First-principles data

Task: estimate the r2SCAN result for CoNi2Fe (P4/mmm).
Answer: net magnetization 1.52 μB per atom

Task: estimate the PBE result for Ru2Rh3Co3 (P3m1).
Answer: net magnetization 0.75 μB per atom

Task: estimate the r2SCAN result for cubic Ta2Co2O6F (Fd-3m, No. 227).
Answer: net magnetization 0.48 μB per atom

Task: estimate the PBE result for a two-dimensional (2D) nanosheet of CrPS4 (-1% biaxial strain in its plane).
Answer: net magnetization 0.50 μB per atom

In experiments on Fe3Sn2 (R-3m), the net moment is 1.18 μB/atom (roughly, at 5 K).
Q: What does SCAN give for rhombohedral Fe3Sn2 (R-3m, No. 166)?
A: The net magnetization is 1.37 μB per atom.

Task: estimate the PBEsol result for cubic ScNiSb (F-43m, No. 216) (on the lattice of YNiSb).
Answer: net magnetization 0.00 μB per atom

In experiments on unstrained Co3Sn2S2 (shandite, R-3m), the saturation moment per atom is 0.1329 μB (magnetometry).
Task: estimate the PBE+rVV10L+U result for Co3Sn2S2 (R-3m) (-0.5% biaxial strain in the (0001) plane).
Answer: net magnetization 0.43 μB per atom

Q: What does r2SCAN give for NiZrTa2O8 (P2)?
A: The net magnetization is 0.17 μB per atom.